Relaxed structures from a DFT study of Cl on O's site in SnO2 (P42/mnm)

They can include metastable forms, forms that only their symmetry keeps from distorting, and reference structures, such as a clean host or a free molecule. Many lattices were held, and may come from another functional.

A supercell with the defect (1 Cl, 47 O and 24 Sn atoms, charge +1), relaxed in r2SCAN:
72
Lattice="9.5296 0 0 0 9.5296 0 0 0 9.6208" pbc="T T T"
Sn 4.766 0 0
Cl 1.265 1.537 0
O 6.212 1.463 0
O 3.347 3.317 0
O 8.104 3.282 0
Sn 0.008 4.769 0
Sn 4.781 4.768 0
O 1.446 6.238 0
O 6.181 6.194 0
O 7.935 7.907 0
O 3.297 8.086 0
Sn 9.297 9.254 0
O 8.527 0.829 1.585
O 3.855 0.97 1.607
Sn 7.146 2.371 1.606
O 5.68 3.831 1.62
O 1.01 3.903 1.621
O 3.827 5.66 1.618
O 8.583 5.661 1.605
Sn 2.385 7.138 1.608
Sn 7.083 7.081 1.64
O 0.879 8.559 1.585
O 5.674 8.593 1.605
Sn 2.567 2.556 1.739
Sn 0.006 0.005 3.193
Sn 4.772 0.002 3.212
O 1.473 1.488 3.158
O 6.218 1.466 3.218
O 8.114 3.275 3.189
Sn 0.005 4.773 3.212
Sn 4.805 4.799 3.236
O 1.455 6.238 3.22
O 6.224 6.235 3.248
O 3.297 8.095 3.192
O 8.082 8.06 3.185
O 3.376 3.35 3.344
O 3.816 0.908 4.81
O 8.629 0.927 4.81
Sn 2.329 2.329 4.81
Sn 7.17 2.386 4.81
O 0.925 3.831 4.81
O 5.764 3.882 4.81
O 3.872 5.744 4.81
O 8.598 5.684 4.81
Sn 2.389 7.169 4.81
Sn 7.192 7.189 4.811
O 0.943 8.644 4.811
O 5.7 8.609 4.81
O 3.376 3.35 6.277
Sn 0.006 0.005 6.428
Sn 4.772 0.002 6.409
O 6.218 1.466 6.402
O 8.115 3.274 6.432
Sn 0.006 4.773 6.408
Sn 4.805 4.799 6.385
O 1.454 6.239 6.401
O 6.225 6.235 6.373
O 3.297 8.094 6.429
O 8.082 8.06 6.436
O 1.472 1.488 6.463
Sn 2.567 2.556 7.882
O 8.526 0.828 8.036
O 3.855 0.97 8.014
Sn 7.146 2.371 8.015
O 5.68 3.831 8.001
O 1.011 3.904 8
O 3.827 5.659 8.003
O 8.582 5.661 8.016
Sn 2.385 7.138 8.013
Sn 7.083 7.081 7.981
O 0.88 8.56 8.036
O 5.675 8.593 8.016

A supercell with the defect (1 Cl, 47 O and 24 Sn atoms, charge +1), relaxed in HSE06:
72
Lattice="9.5124 0 0 0 9.5124 0 0 0 9.5805" pbc="T T T"
Cl 1.254 1.534 0
O 6.198 1.455 0
O 3.332 3.307 0
O 8.082 3.273 0
Sn 0.003 4.756 0
Sn 4.767 4.757 0
O 1.44 6.223 0
O 6.166 6.178 0
O 7.913 7.892 0
O 3.284 8.068 0
Sn 9.274 9.232 0
Sn 4.751 9.509 0
O 8.511 0.826 1.578
O 3.843 0.965 1.6
Sn 7.127 2.363 1.599
O 5.663 3.821 1.613
O 1 3.89 1.614
O 3.818 5.648 1.611
O 8.564 5.648 1.598
Sn 2.375 7.122 1.601
Sn 7.064 7.065 1.633
O 0.871 8.542 1.579
O 5.656 8.574 1.599
Sn 2.556 2.546 1.732
O 1.468 1.482 3.148
Sn 0 0.002 3.18
O 6.204 1.458 3.204
O 8.089 3.267 3.176
Sn 0 4.761 3.199
Sn 4.791 4.787 3.222
O 1.449 6.223 3.206
O 6.21 6.219 3.233
O 8.059 8.042 3.172
O 3.284 8.076 3.179
Sn 4.758 9.511 3.199
O 3.362 3.342 3.326
O 3.807 0.904 4.79
O 8.609 0.922 4.79
Sn 2.321 2.324 4.79
Sn 7.15 2.378 4.79
O 0.916 3.821 4.79
O 5.743 3.869 4.79
O 3.861 5.728 4.79
O 8.58 5.671 4.79
Sn 2.379 7.151 4.79
Sn 7.174 7.173 4.79
O 0.933 8.624 4.79
O 5.683 8.59 4.79
O 3.362 3.342 6.255
O 6.21 6.219 6.348
Sn 0 0.002 6.4
O 1.468 1.482 6.433
O 6.203 1.459 6.376
O 8.09 3.267 6.405
Sn 0 4.761 6.382
Sn 4.791 4.787 6.359
O 1.448 6.224 6.375
O 8.059 8.042 6.409
O 3.284 8.076 6.402
Sn 4.758 9.511 6.382
Sn 2.556 2.546 7.849
Sn 7.064 7.064 7.948
O 8.51 0.825 8.002
O 3.843 0.965 7.98
Sn 7.127 2.363 7.981
O 5.663 3.821 7.968
O 1 3.891 7.967
O 3.818 5.648 7.97
O 8.564 5.648 7.983
Sn 2.375 7.122 7.98
O 0.871 8.542 8.002
O 5.656 8.574 7.982

A supercell with the defect (1 Cl, 47 O and 24 Sn atoms, charge +1), relaxed in PBEsol:
72
Lattice="9.5435 0 0 0 9.5435 0 0 0 9.6478" pbc="T T T"
O 6.21 1.468 0
Cl 1.161 1.634 0
O 3.355 3.302 0
O 8.106 3.284 0
Sn 0.002 4.777 0
Sn 4.787 4.767 0
O 6.179 6.21 0
O 1.431 6.263 0
O 7.955 7.904 0
O 3.308 8.078 0
Sn 9.329 9.252 0
Sn 4.768 9.536 0
O 8.528 0.811 1.588
O 3.838 0.948 1.606
Sn 7.153 2.367 1.61
O 5.685 3.835 1.626
O 1.017 3.927 1.628
O 3.823 5.649 1.621
O 8.585 5.66 1.611
Sn 2.388 7.141 1.613
Sn 7.088 7.088 1.645
O 0.9 8.588 1.591
O 5.683 8.609 1.61
Sn 2.565 2.549 1.74
Sn 0.001 0.002 3.202
O 1.463 1.495 3.165
O 6.217 1.471 3.227
O 8.125 3.266 3.197
Sn 0.001 4.778 3.222
Sn 4.806 4.799 3.244
O 1.447 6.255 3.23
O 3.304 8.092 3.202
O 8.096 8.058 3.193
Sn 4.773 9.541 3.221
O 6.223 6.248 3.258
O 3.381 3.336 3.352
O 3.81 0.895 4.824
O 8.632 0.919 4.824
Sn 2.323 2.326 4.824
Sn 7.174 2.385 4.824
O 0.925 3.84 4.824
O 5.772 3.891 4.824
O 3.868 5.737 4.824
O 8.601 5.68 4.824
Sn 2.389 7.176 4.824
Sn 7.199 7.197 4.824
O 5.709 8.626 4.824
O 0.946 8.664 4.824
O 3.381 3.336 6.296
Sn 0.001 0.002 6.446
O 6.216 1.472 6.421
Sn 0.001 4.778 6.426
Sn 4.806 4.799 6.404
O 6.223 6.248 6.39
O 1.445 6.257 6.418
O 3.305 8.091 6.446
Sn 4.773 9.541 6.427
O 1.463 1.496 6.483
O 8.127 3.265 6.451
O 8.096 8.058 6.455
Sn 2.565 2.549 7.908
O 3.839 0.948 8.041
Sn 7.153 2.367 8.038
O 5.686 3.835 8.023
O 1.019 3.929 8.02
O 3.823 5.649 8.027
O 8.584 5.659 8.037
Sn 2.388 7.141 8.035
Sn 7.088 7.088 8.003
O 5.683 8.61 8.038
O 8.526 0.809 8.06
O 0.901 8.589 8.057
